First-principles data

| formula | space group | system | observed | method | remark | result |
|---|---|---|---|---|---|---|
| Heusler VRu₂Si | - | - | - | PBE+D3 | - | atomic volume 13 Å³ per atom |
| RbTiO(PO4) | Pna21 | - | - | vdW-DF3-opt2 | - | bulk modulus B 86 GPa |
| orthorhombic FeDyO₃ | - | - | static permittivity 24.2 (along b, 2 K, LCR meter at 27 kHz) | DFT-PBEsol | - | static ε_r 56 |
| LiAlO2 | P41212 | - | LiAlO2 (phase not stated): Debye temperature 676 K (calorimetric, low-temperature heat capacity) | SCAN | - | longitudinal sound velocity 8.16 km/s; transverse acoustic velocity 4.54 km/s; Debye temperature 687 K |
| layered perovskite Nb₂Sr₂O₇ | Cmc2₁, No. 36 | - | - | PBE+D3 | - | high-frequency dielectric constant 4.70 |
| BaSm2Ti4O12 | Pm | on the r2SCAN+D4 structure | - | DFT-r2SCAN | of the electrons alone, at long wavelengths | optical index n 2.35; linear birefringence 0.0640 |
| zero-dimensional perovskite PbCs₄Br₆ | - | - | PbCs4Br6 (R-3c): highest zone-centre phonon 126 cm⁻¹ (film, Raman spectroscopy) | revPBE | without LO-TO splitting | highest Γ-point phonon frequency 109 cm-1 |
| Tl₂Te₃ | Cc, No. 9 | - | Tl2Te3 (C2/c): formation enthalpy -90.2 kJ/mol (at 298 K, by electromotive force measurements) | SCAN | - | formation energy per atom -0.2 eV per atom |
| pyrite FeS₂ | Pa3̄, No. 205 | - | - | r2SCAN+D3 | - | site-resolved spin magnetic moment of Fe 0.00 μB |
| MgNb2O6 | Pbcn | - | formation enthalpy -2576 kJ/mol (powder, DSC heat of reaction of MgO with Nb2O5) | DFT-r2SCAN | - | formation energy per atom -3.0 eV per atom |
| CrB-type YSi | - | - | a = 4.26, b = 10.53, c = 3.83 Å (orthorhombic Cmcm, 300 K, powder XRD, on the paper's own axes) | PBE0 | - | cell length a 4.272 Å; length of lattice vector b 10.536 Å; lattice parameter c 3.815 Å |
| InBr | Cmcm, No. 63 | - | volume 32.67 Å³/atom (diffraction) | revPBE+D3 | - | atomic volume 32 Å³ per atom |
| AlInP₂ | I4̄2d, No. 122 | - | Al0.5In0.5P (alloy, F-43m): smallest direct gap 2.61 eV (film, 6e+17 carriers per cm³, p-type cladding layer in laser structure, photoreflectance) | DFT-r2SCAN | - | calculated direct gap E_g^dir 2.00 eV |
| rutile FeF₂ | - | - | FeF2 (amorphous): saturation moment per atom 1.3 μB (film, approximate; saturated at high field, below 21 K, magnetization) | RPBE | in its own antiferromagnetic order | net spin moment 0.0 μB/atom |
| m-NbLaO₄ | - | - | volume 13.95 Å³/atom (diffraction) | PBE0 | - | atomic volume 14 Å³ per atom |
| RbPSe₆ | Pca2₁, No. 29 | - | - | vdW-DF3-opt2 | - | formation energy per atom -0.3 eV per atom |
| SnAg₈Se₆ | Pmn2₁, No. 31 | - | band gap 0.83 eV (optical absorption edge) | r2SCAN0 | it relaxed far from the starting structure | calculated energy gap 1.6 eV |
| rutile NiF₂ | P4₂/mnm, No. 136 | - | bulk modulus 119.75 GPa (298 K, isothermal) | PBEsol, Reuss's bound at 300 K, on the crystal relaxed again in that | - | bulk modulus B 118 GPa |
| GaTi₂N | P6₃/mmc, No. 194 | - | bulk modulus 189 GPa (hexagonal, fit to compression data up to about 50 GPa) | r2SCAN+D4 | - | bulk modulus B 175 GPa |
| hexagonal perovskite Nb₄Ba₅O₁₅ | - | - | - | revPBE+D3 | - | formation energy per atom -2.9 eV per atom |
| orthorhombic Bi₂S₃ | - | - | a = 11.322 Å (powder X-ray diffraction, on the paper's own axes) | rVV10 | - | cell length a 11.423 Å; length of lattice vector b 4.060 Å; lattice parameter c 11.224 Å |
| CdNa₂Ge₂Se₆ | Cc, No. 9 | - | - | MS2 | - | formation energy per atom -0.6 eV per atom |
| cubic SiP₂O₇ | Pa3̄, No. 205 | - | SiP2O7 (P21/c): volume 11.01 Å³/atom (diffraction) | MS2 | - | atomic volume 11 Å³ per atom |
| K₂Si₂O₅ | Cc, No. 9 | - | - | DFT-PBEsol | - | cell length a 16.577 Å; length of lattice vector b 11.244 Å; lattice parameter c 9.988 Å; β angle 116.67 deg |